## B2NAs (space group Pmn21)
MACE-MPA-0 (machine-learned potential) results
remark: doubtful: it relaxed to a cell whose proportions differ from the given one's by over 8%
formation energy: 0.01 eV per atom

## Au2MgMnN2Pt4 (space group I4/mmm)
DFT (r2SCAN) results
remark: not the ground state; without LO-TO splitting
top zone-centre optical mode: 610 1/cm

## AlCuF6 (space group R-3)
r²SCAN+D3(BJ)-ATM results
maximum site-projected spin moment: 1.276 μB

## A15 Cr3Si, (001)-plane biaxial strain: -2.4%
DFT-PBEsol results
mean atomic volume: 10.7 Å3/atom
observed: unstrained Cr3Si (Pm-3n): volume = 11.81 Å³/atom (diffraction)

## Cs2F6RbSb (space group R3)
DFT-PBEsol results
static dielectric constant ε0: 8.9

## N3YZr2 (space group P-3m1)
DFT (r2SCAN) results
basal-plane resistivity due to electron-phonon scattering at 300 K: 18.41 μΩ-cm
phonon resistivity ρph parallel to c at T = 300 K: 21.44 μΩ-cm
electron-phonon coupling strength λ: 0.628
electron MFP at 300 K: 6.384 nm

## Si3C (space group P-3m1), +3% uniaxial strain along [11-20]
MEAM (force field) results
wavenumber of the lowest-lying optical phonon at the Brillouin zone centre (negative if imaginary): -70.77 1/cm

## AlAsSeSi (space group P3m1)
HISS+SOC results
computed lowest direct band-gap energy E_dir: 2.863 eV

## N5W3Zr2 (space group P-6m2)
DFT-PBEsol results
formation energy: -0.90 eV per atom

## Ag2CdPbS2Se2 (space group Fmm2)
AM05 results
mean atomic volume: 26.6 Å3/atom

## AlO4Ta (space group F-43m)
hybrid DFT (HSE06) results
formation energy: -3.02 eV per atom

## Ba4Po3Te (space group Pm-3m)
optPBE-vdW results
formation energy: -1.72 eV per atom

## Al2LaNi (space group Cmcm)
DFT (r2SCAN) results
density: 5.263 g/cm3
mean nearest-neighbor separation: 2.586 angstrom
lattice parameter a: 4.079 angstrom
length of lattice vector b: 11.23 angstrom
lattice constant c: 6.930 angstrom
average La-site bond length (13 nearest neighbors): 3.347 angstrom

## Sc3Al2N5 (space group Immm)
DFT-PBEsol results
mean atomic volume: 10.1 Å3/atom

## LiHSe (space group Amm2)
PBE0 results
computed lowest direct band-gap energy E_dir: 3.989 eV

## t-HfO2, (100)-plane biaxial strain: +1.2%
HISS results
mean atomic volume: 11.1 Å3/atom
observed: unstrained HfO2 (P21/c): volume = 11.53 Å³/atom (diffraction)

## AlO4V (space group F-43m), at 6 GPa
HSE12s results
computed lowest direct band-gap energy E_dir: 5.751 eV

## CaAsN (space group P21/m)
DFT (LDA) results
wavenumber of the lowest-lying optical phonon at the Brillouin zone centre (negative if imaginary): 85.42 1/cm

## Se2Te (space group C2), (010)-plane biaxial strain: -2.25%
DFT (LDA) results
remark: doubtful: it relaxed to a cell whose proportions differ from the given one's by over 8%
mean atomic volume: 24.8 Å3/atom

## tetragonal scheelite BiVO4 (space group I41/a), +1% uniaxial strain along [001]
evGW0@r²SCAN results
computed energy gap: 3.82 eV

## CNbRuW (space group P-6m2)
OFR2 results
mean atomic volume: 13.2 Å3/atom

## HfZr2C3 (space group P3m1), +1.6% biaxial strain in the (0001) plane, other dimensions held
DFT (r2SCAN) results
remark: without LO-TO splitting
top zone-centre optical mode: 654 1/cm

## CoIrSi2 (space group P21)
mBEEF results
remark: doubtful: it includes the strain energy of another functional's geometry
formation energy: -0.53 eV per atom

## Sr8RuIr3 (space group Pm-3m)
DFT (r2SCAN) results
formation energy: 0.05 eV per atom

## AlH2I5 (space group P1)
HSEsol results
computed lowest direct band-gap energy E_dir: 4.605 eV

## Cu2MgS3SeSi (space group Cm)
SevenNet-0 (machine-learned potential) results
Voigt–Reuss–Hill shear modulus: 21.75 GPa
polycrystalline Young's modulus (Hill): 59.04 GPa
νH: 0.357
longitudinal sound speed in the polycrystalline material: 5.129 km s⁻¹
transverse elastic wave velocity in the polycrystal: 2.417 km s⁻¹
Debye temperature derived from elastic moduli: 299.5 K

## PbRh10Sn (space group C2/m)
DFT (r2SCAN) results
density: 12.61 g/cm3
mean nearest-neighbor separation: 2.693 angstrom
lattice parameter a: 7.785 angstrom
length of lattice vector b: 7.825 angstrom
lattice constant c: 6.172 angstrom
β (conventional cell): 108.4 degrees

## PRhTi (space group F-43m)
DFT (r2SCAN) results
computed energy gap: 1.04 eV

## As2Ca2Sr (space group P-3m1)
DFT (r2SCAN) results
hole effective mass mh* harmonically averaged over directions: 0.608 m_0

## As4GeHg2Si (space group I-4)
DFT-PBEsol results
mean atomic volume: 24.5 Å3/atom

## BaFGeSc (space group P4/nmm), ε_biax = +2% in the (110) plane, all other strains zero
hybrid DFT (HSE06) results
computed lowest direct band-gap energy E_dir: 1.395 eV

## MgO3Si post-perovskite, uniaxial [010] strain of +2%
r²SCAN+D4 results
wavenumber of the lowest-lying optical phonon at the Brillouin zone centre (negative if imaginary): 195.1 1/cm
orientationally averaged electronic relative permittivity εr,∞: 3.184
n_avg (long-wavelength limit, mean over directions): 1.784
observed: unstrained MgO3Si (Pbca): electronic permittivity = 2.76 (along a, 60 K, polarised infrared reflectance); unstrained MgO3Si (phase not stated): refractive index = 1.65 (at 589 nm)